Calculated properties

## monoclinic Ta2TiVC4 in P2/m, (010) in-plane biaxial strain of -2%
PET-OMAD-S (machine-learned potential) results
energy relative to the unstrained cell: 14.52 meV/atom
mean in-plane stress, positive in tension: -11.80 GPa

## monoclinic NiPdSi2 in P2_1
r²SCAN results
remark: doubtful: it includes the strain energy of another functional's geometry
formation energy: -0.28 eV per atom

## hexagonal W6ZnSiSe6 in P-6
WC results
volume: 18.4 Å³ per atom

## trigonal Hg2Zn4Se3Te3 in P3m1
GGA-PBEsol results
volume: 27.2 Å³ per atom

## tetragonal YBaCuFeO5 in P4mm
revPBE results
net magnetic moment: 0.48 μB per atom

## monoclinic MgSn2GeO4 in Cm, at 0.5 GPa
rev-vdW-DF2 results
theoretical band gap: 1.14 eV

## monoclinic ZrSiO4 (zirconium orthosilicate) in P2
GGA-PBEsol results
mean distance from the Zr site to its 4 nearest neighbours: 1.960 Å

## cubic rubidium lead triiodide
GGA-PBE results
mean electron effective mass: 0.18 electron masses

## VNbCSi in R3m, on the lattice of TiNbCSi
GGA-PBEsol results
density of states within about 0.2 eV of the Fermi level: 0.904 states/eV per atom
mean Fermi velocity: 3.469 10⁵ m/s

## NaCl-type tin(II) selenide
r²SCAN results
shear modulus (Hill average): 32.32 GPa
Young's modulus (Hill average): 80.81 GPa
elastic constant C11: 137.5 GPa
elastic constant C12: 12.10 GPa
elastic constant C44: 20.04 GPa
Poisson's ratio (Hill average): 0.250
observed: SnSe (Pnma): Poisson's ratio 0.37 (ultrasonic pulse echo); SnSe (α, Pnma): shear modulus 16 GPa, Young's modulus 39 GPa

## hexagonal InGaO3 in P6_3/mmc
GGA-PBEsol results
shear modulus (Hill average): 76.39 GPa
Young's modulus (Hill average): 201.6 GPa
elastic constant C11: 279.4 GPa
elastic constant C12: 153.3 GPa
elastic constant C13: 133.4 GPa

## ZnSnSb2 in I-42d
GGA-PBE results
volume: 32.7 Å³ per atom

## cubic CaRuO3 in Pm-3m
CHGNet 0.3.0 (machine-learned potential) results
volume: 12.2 Å³ per atom
observed: CaRuO3 (Pnma): volume 11.29 Å³/atom (diffraction)

## Co2Ge in P63/mmc, at 15 GPa
GGA-PBEsol results
density of states within about 0.2 eV of the Fermi level: 0.932 states/eV per atom

## CoCuAl in F-43m, +1.5% biaxial strain in the (111) plane, other dimensions held
PW91 results
net magnetic moment: 0.33 μB per atom

## bcc antimony
PET-MAD-S 1.6 (machine-learned potential) results
shear modulus (Hill average): 15.11 GPa
Young's modulus (Hill average): 41.69 GPa
Poisson's ratio (Hill average): 0.379
longitudinal speed of sound in a polycrystal: 3.208 km/s
transverse speed of sound in a polycrystal: 1.416 km/s
elastic Debye temperature: 159.0 K
observed: Sb (R-3m): shear modulus 20.6 GPa, Young's modulus 78 GPa (293 K), Poisson's ratio 0.33 (293 K), longitudinal speed of sound 3.4 km/s, transverse speed of sound 1800 m/s (295 K); Sb (rhombohedral, R-3m): Debye temperature 211 K